Calculated properties

We ran DFT-r2SCAN on Tl$_2$BaPaF$_8$ [#119] and found that its Bader partial charge averaged over Tl sites is 0.89 e, its Bader partial charge averaged over Ba sites is 1.74 e, its Bader partial charge averaged over Pa sites is 2.94 e and its Bader partial charge averaged over F sites is -0.81 e.
We ran DFT-r2SCAN on the Mössbauer hyperfine parameters of 193Ir in Y$_2$NbIr$_3$ [#194] and found that its iridium quadrupole splitting Δ is 2.80 mm/s, its V$_{zz}$(Ir) is 17.1 ×10²¹ V/m² and its electric field gradient asymmetry η at the iridium nucleus is 0.62.
When Cu$_2$MoTe$_4$ [#121] is calculated with HSE06 with spin–orbit coupling, the intrinsic electrical conductivity in the a direction divided by the relaxation time at 600 K is 0.0078 ×10¹⁸ per Ω m s, the intrinsic electrical conductivity in the a direction divided by the relaxation time at 900 K is 0.16 ×10¹⁸ per Ω m s, the c-axis electrical conductivity per relaxation time σ/τ of the undoped material at 600 K is 0.0042 ×10¹⁸ per Ω m s and the c-axis electrical conductivity per relaxation time σ/τ of the undoped material at 900 K is 0.073 ×10¹⁸ per Ω m s.
We ran r²SCAN+rVV10 on Cu2HgSnTe2S2 [C2] and found that its rms vibrational amplitude of copper along a single axis at T = 0 K is 0.054 Å, its rms vibrational amplitude of mercury along a single axis at T = 0 K is 0.044 Å, its rms vibrational amplitude of tin along a single axis at T = 0 K is 0.040 Å, its rms vibrational amplitude of tellurium along a single axis at T = 0 K is 0.040 Å and its rms vibrational amplitude of sulfur along a single axis at T = 0 K is 0.052 Å.
We ran DFT-r2SCAN on CrFe$_2$Ru [#123] and found that its elastic stiffness C66 is 48.6 GPa.
We ran r²SCAN with spin–orbit coupling on TaS$_3$ [#11] (remark: The undoped crystal's own electrons and holes change the coefficient by 10 μV/K or more up to 10¹⁹ per cm³ at 300 K, up to 10²⁰ at 600 K and up to 10²⁰ at 900 K, and the second set's often at heavier doping and lower temperature too. Those values, of which some even have their sign reversed, hang on the gap, and on giving electrons and holes the same relaxation time. r2SCAN usually makes a gap too narrow. HSE06 gives these bands a gap of 0.49 eV) and found that its Seebeck coeff. (intrinsic, 3rd most conductive direction, 900 K) is -28 uV/K.
When YOsB$_2$ [#62] is calculated with DFT-r2SCAN, the V$_{zz}$(B) is 0.33 ×10²¹ V/m².
When PbEu$_2$I$_6$ [#166] is calculated with r²SCAN+U, the Θ$_{CW}$ is 5.6 K.
When Sr$_5$Pd$_2$Sn [#140] is calculated with DFT-r2SCAN, the V$_{zz}$(Pd) is -7.01 ×10²¹ V/m², the electric field gradient asymmetry η at the palladium nucleus is 0.04, the absolute value of the nuclear quadrupole coupling constant of palladium is 112 MHz, the highest ν$_{NQR}$(Pd) is 33.5 MHz, the V$_{zz}$(Sn) is 1.23 ×10²¹ V/m² and the electric field gradient asymmetry η at the tin nucleus is 0.00.
We ran DFT-r2SCAN on PdPtCuAu [#99] and found that its absolute value of the nuclear quadrupole coupling constant of gold is 51.2 MHz and its highest ν$_{NQR}$(Au) is 25.6 MHz.
We ran r²SCAN+rVV10 on Ag$_2$CdSnSeS$_3$ [#8] and found that its square root of the a-axis mean-square displacement of S at 298 K is 0.161 Å, its S rms displacement from equilibrium along b, ⟨u_b²⟩^(1/2), at 298 K is 0.146 Å and its root mean square atomic displacement (S, ∥ c, 298 K) is 0.144 Å.
When spinel Ag$_2$MoO$_4$ is calculated with GW (G₀W₀@r²SCAN), the calculated E$_g$^dir is 3.92 eV, the calculated band gap with SOC is 3.84 eV and the calculated minimum direct band gap with spin-orbit coupling is 3.84 eV. In experiments on it, the optical gap is 3.38 eV (the highest of five samples, the lowest being 3.30 eV, at an unstated temperature, by diffuse reflectance, on a powder).
When interstitial In in BiInTe2 [R3m] is calculated with DFT-HSE06 (remark: further charges may be stable; The perfect crystal gains by a distortion that a defect or a carrier set off in another calculation, so it is probably unstable at 0 K, and these numbers are for the undistorted form), the charge-state transition level (-/+) referenced to the VBM is 0.09 eV and the charge-state transition level (-/+) under the CBM is 0.06 eV.
When Bi$_2$MnPdO$_6$ [#146] is calculated with r²SCAN with spin–orbit coupling, the MAE/V is 0.10 MJ/m³ and the magnetocrystalline anisotropy (MCA) is 0.082 meV per magnetic atom.
We ran DFT-r2SCAN on AgAu$_3$Zn$_5$ [#193] and found that its V$_{zz}$(Au) is 6.30 ×10²¹ V/m², its electric field gradient asymmetry η at the gold nucleus is 0.64, its absolute value of the nuclear quadrupole coupling constant of gold is 83.3 MHz and its highest ν$_{NQR}$(Au) is 44.4 MHz.
When NiPt [#10] is calculated with r²SCAN with spin–orbit coupling, the MAE/V is 1.80 MJ/m³, the magnetocrystalline anisotropy (MCA) is 0.30 meV per magnetic atom, the anisotropy field is 8.5 T, the magnetic hardness parameter √(K/(μ₀M_s²)) is 2.83 and the upper limit of the energy product is 56 kJ/m³.
When LiSr8 [I4/mmm] is calculated with DFT-r2SCAN, the DOS(E$_F$) is 0.74 per eV per atom.
When Re incorporated on the Si sublattice (Re$_{\mathrm{Si}}$) in alpha-Si$_3$N$_4$ (direct coordinates 0.08 0.51 0, Wyckoff symbol 6c) is calculated with r²SCAN with HSE06 band edges, the ZPL (e⁻ capture at q = +1) is 3.48 eV, the reorganisation energy λ for electron capture by a centre of charge +1 is 0.59 eV, the ⟨ħω⟩ (e⁻ capture, initial q = +1) is 98 meV, the lower bound on the Huang–Rhys factor S for electron capture in charge state +1 is 6.1, the classical NMP barrier (e⁻ capture, initial charge state +1) is 3.52 eV and the emission maximum assuming radiative electron capture by a center of charge +1 is 2.89 eV.
When Ag incorporated on the Si site (Ag$_{\mathrm{Si}}$) in Si$_2$N$_2$O glass (site average) is calculated with DFT-r2SCAN (remark: the same calculation in HSE06 failed its lab check in oxides; a learned potential made the glass), the charge-state transition level (2-/-) referenced to the VBM is 1.97 eV.
We ran r²SCAN with spin–orbit coupling on AgSbS [#62] (remark: The undoped crystal's own electrons and holes change the coefficient by 10 μV/K or more up to 10¹⁸ per cm³ at 300 K, up to 10¹⁹ at 600 K and up to 10²⁰ at 900 K, and the second set's often at heavier doping and lower temperature too. Those values, of which some even have their sign reversed, hang on the gap, and on giving electrons and holes the same relaxation time. r2SCAN usually makes a gap too narrow) and found that its intrinsic thermopower at 300 K is -8 uV/K.
We ran HSE06 with spin–orbit coupling on free carriers (electrons) in SnAs$_4$Te$_7$ [#164] and found that its maximum PF/τ at 300 K with a Seebeck coefficient of at least 100 μV/K in magnitude is 1.9 ×10¹⁰ W/(m K² s).
We ran r²SCAN+U on Y2CoFeO6 [C2/m] and found that its energy separation between the spin-up and spin-down valence band maxima is 0.34 eV and its fully spin-polarised energy range at the bottom of the conduction band is 0.54 eV.
We ran PBEsol on HSE06 bands with spin–orbit coupling on holes in ZnO and found that its a-axis drift mobility (300 K) is 22 cm²/Vs and its drift mobility along the c axis at 300 K is 13 cm²/Vs.
We ran DFT-r2SCAN on B2 CoGa [#221] and found that its lowest-energy plasmon is 18.52 eV.
When Fe$_2$Ga [#189] is calculated with DFT-r2SCAN (remark: elastically unstable), the elastic stiffness C44 is -24.1 GPa.
We ran optB86b-vdW on cubic pyrochlore Cd$_2$Re$_2$O$_7$ and found that its total magnetic moment per atom is 0.00 Bohr magnetons per atom.
We ran r²SCAN with spin–orbit coupling on free carriers (electrons) in BiSbTe$_2$S [#160] (remark: The undoped crystal's own electrons and holes change the coefficient by 10 μV/K or more up to 10¹⁸ per cm³ at 300 K, up to 10¹⁹ at 600 K and up to 10¹⁹ at 900 K, and the second set's often at heavier doping and lower temperature too. Those values hang on the gap, and on giving electrons and holes the same relaxation time. r2SCAN usually makes a gap too narrow. HSE06 gives these bands a gap of 0.05 eV) and found that its thermoelectric power at 900 K and a carrier density of 1e+18 cm⁻³ is -20 uV/K.
When Na2Mg(CO3)2 [R-3] (at 300 K) is calculated with DFT-r2SCAN, the single-grain lattice thermal conductivity κ$_l$ (a axis, 100 nm grain) is 3.6 W/(m K), the lattice thermal conductivity κ$_L$ of an individual 100 nm crystallite along the b axis is 3.6 W/(m K) and the lattice contribution to the thermal conductivity along c within one grain of size 100 nm is 2.4 W/(m K).
When Cr incorporated on the Nb sublattice (Cr$_{\mathrm{Nb}}$) in monoclinic LaNbO$_4$ is calculated with r²SCAN with HSE06 band edges, the acceptor ionization energy (-/0) is 2.97 eV, the charge-state transition level (-/0) under the CBM is 2.39 eV, the charge-state transition level (2-/-) referenced to the VBM is 4.14 eV and the charge-state transition level (2-/-) under the CBM is 1.23 eV.
When N on P's site in marcasite-type FeP2 [Pnnm] is calculated with r²SCAN with HSE06 band edges, the number of unpaired electrons (q = +2) is 2.
We ran DFT-r2SCAN on Mn$_2$ZnGa$_2$ [#12] and found that its universal elastic anisotropy (A$_U$) is 2.9.
We ran r²SCAN with spin–orbit coupling on CsK2V3F12 [P-1] and found that its MAE/V is 0.12 MJ/m³, its magnetocrystalline anisotropy (MCA) is 0.080 meV per magnetic atom, its anisotropy field is 1.4 T, its magnetic hardness parameter √(K/(μ₀M_s²)) is 1.75 and its upper limit of the energy product is 10 kJ/m³.